Computed values

Ba2Ag2SeTeH2 in P4mm, on the lattice of Ba2Ag2SeTeF2 by GGA-PBEsol -> frequency of the lowest Γ-point optical mode (negative values denote imaginary frequencies) 44.60 1/cm
Zn2AsBr in I-42d, on the lattice of Zn2PBr by r²SCAN -> frequency of the lowest Γ-point optical mode (negative values denote imaginary frequencies) 41.13 1/cm, direction-averaged optical dielectric constant 6.440, orientationally averaged refractive index in the long-wavelength limit 2.538
Ti6O in P-31m, +2% biaxial strain in the (11-20) plane by GFN1-xTB (tight binding) -> frequency of the lowest Γ-point optical mode (negative values denote imaginary frequencies) 150.2 1/cm
Ruddlesden-Popper Sr2TiO4, +3.6% shear strain between [110] and [001] by GGA-PBEsol -> frequency of the lowest Γ-point optical mode (negative values denote imaginary frequencies) 112.6 1/cm, direction-averaged optical dielectric constant 5.033, orientationally averaged refractive index in the long-wavelength limit 2.244; vs experimental value: unstrained Sr2TiO4 (I4/mmm): electronic permittivity 4.5 (powder, infrared reflectivity fit)